Simulation summary

crystal	space group	method	K$_{0}$ [GPa]	measured
Al$_{4}$In$_{2}$WO$_{12}$	P1	MACE-MPA-0+D3(BJ) (machine-learned potential)	181	-
FeCoNi	P3m1	DFT (PBEsol)	198	FeCoNi (alloy, Fm-3m): bulk modulus 177 GPa (from single-crystal sound velocities)
ScGaTa$_{2}$O$_{8}$	Cm	SevenNet-0 (machine-learned potential)	108	-
Mg$_{2}$Cd$_{2}$ZnCuO$_{6}$	Cm	MACE-MPA-0 (machine-learned potential)	103	-
In3Ga3SbP5	P31m	PET-OMat-S+D3(BJ) (machine-learned potential)	66	-
In$_{2}$GaAlO$_{6}$	R3	SevenNet-l3i5 (machine-learned potential)	180	-
CsRb3Pt2Cl12	P-4m2	DFT (PBE)	10	-
Co$_{4}$Pt$_{3}$Pd	Pmmm	EAM (force field)	229	-